Computed values

DFT (PBEsol) gives SnSi (space group Pmma) (-3% biaxial strain in the (010) plane) a mean atomic volume of 25.9 Å^3/atom.
PET-OMat-S (machine-learned potential) predicts that CrHf₄NbN₆ (space group P-3m1, no. 164) has a mean atomic volume of 11.0 Å^3/atom.
DFT (LDA) predicts that AgCd (space group P4/mmm) has a mean atomic volume of 17.4 Å^3/atom. Experimentally, AgCd (Pm-3m) has a volume of 18.46 Å³/atom (diffraction).
SevenNet-l3i5 (machine-learned potential) predicts that CSi₂O₆ (space group C222, no. 21) has a mean atomic volume of 11.8 Å^3/atom.
DFT (PBE) gives Na₂SrSnO₄ (space group P-6m2, no. 187) (+0.8% uniaxial deformation along [0001]) a mean atomic volume of 16.6 Å^3/atom.
PET-OMAD-S (machine-learned potential) gives ZnTe (zinc telluride) (space group F-43m, no. 216) (+0.8% uniaxial deformation along [001]) a mean atomic volume of 28.1 Å^3/atom. Measurements on unstrained ZnTe (F-43m) find a volume of 28.22 Å³/atom (diffraction).
MACE-MPA-0 (machine-learned potential) gives MnNiF₄ (space group Cmmm, no. 65) ((100) in-plane biaxial strain of +1.5%) a mean atomic volume of 13.1 Å^3/atom.
PET-MAD-S 1.6 (machine-learned potential) gives Y2In2AlN5 (space group Imm2) (at 9 GPa) a mean atomic volume of 12.1 Å^3/atom.
PET-OMAD-S (machine-learned potential) predicts that LiIn₅Se₈ (space group F-43m, no. 216) has a mean atomic volume of 25.7 Å^3/atom.
MACE-MPA-0 (machine-learned potential) predicts that Ga₃AsSb₂ (space group Imm2, no. 44) ((001) in-plane biaxial strain of +0.8%) has a mean atomic volume of 27.9 Å^3/atom.
PET-MAD-S 1.6 (machine-learned potential) gives TiAs (space group Fm-3m) a mean atomic volume of 17.4 Å^3/atom.
AM05+U predicts that Hf₃TiO₈ (space group Cmmm, no. 65) has a mean atomic volume of 10.3 Å^3/atom.